Computed values

Within r2SCAN meta-GGA, Y3SiN in Pm-3m, cubic is found to have a wavenumber of the lowest-lying optical phonon at the Brillouin zone centre (negative if imaginary) of 139.8 cm^-1.
PbAl2ZrO6 in R32 was studied in GW (G0W0 from PBE), where its calculated energy band gap equals 3.76 eV.
thoreaulite (Ta2SnO6) ((010) plane strained biaxially by -3%) was studied in DFT (PBEsol), where its volume equals 12.4 Å³ per atom. When unstrained Ta2SnO6 (Cc) is measured, the volume is 12.85 Å³/atom (diffraction).
Within HSE06 hybrid DFT, In2Ga2PAs3 in F-43m, cubic is found to have a calculated lowest direct bandgap of 0.706 eV.
Ba3InO4F in I4/mcm, tetragonal was studied in SevenNet-l3i5 (machine-learned potential), where its E_form equals -2.51 eV/atom.
C5H5Br3GaN in P21/c, monoclinic was studied in DD-RSH-CAM, where its calculated lowest direct bandgap equals 6.727 eV.
Within HSE06 hybrid DFT, Mg2PbZnTe4 in Pm, monoclinic is found to have a volume of 34.2 Å³ per atom.
Rb2CoF4 in I4/mmm (spins ferromagnetic) was studied in HSE06 hybrid DFT, where its maximum site-projected spin moment equals 2.777 Bohr magnetons.